Calculated properties

At the r²SCAN+D3(BJ) level, monoclinic Hf2ZrS2Te2Se2 (space group C2/m) shows a volume of 26 Å³ per atom.
According to HSE06, orthorhombic YPb (space group Cmcm) has a volume of 29 Å³ per atom.
At the r2SCAN level, A15 Zr3Au shows a volume of 21 Å³ per atom. Experiment gives Zr3Au (Pm-3n) a volume of 20.64 Å³/atom (diffraction).
At the PBEsol level, KAgC2 (space group P4/mmm) (-2.25% biaxial strain in the (110) plane) shows a volume of 23 Å³ per atom.
According to PBEsol, InGeAlTe3 (space group P3m1) has a volume of 27 Å³ per atom.
According to GAM, TaGeSi (space group Fdd2) (remark: doubtful: it relaxed to a cell whose proportions differ from the given one's by over 8%) has a volume of 14 Å³ per atom.
At the rev-vdW-DF2 level, tetragonal Ti2VPt (space group P4/mmm) shows a volume of 15 Å³ per atom.
According to HSE06, cubic VNi (space group Pm-3m) (remark: doubtful) has a volume of 13 Å³ per atom.
According to r²SCAN+rVV10, tetragonal Ga2AlNP2 (space group I-4m2) (+1.5% [001] uniaxial strain) has a volume of 17 Å³ per atom.
According to PBEsol, 2H-SiGe (-1.2% (0001) biaxial strain) has a volume of 21 Å³ per atom.
According to PBEsol, cubic Ti3Sn (space group Pm-3n) has a volume of 17 Å³ per atom.
According to PET-MAD-S 1.6+D3(BJ) (machine-learned potential), triclinic CsSnAlF6 (space group P1) has a volume of 17 Å³ per atom.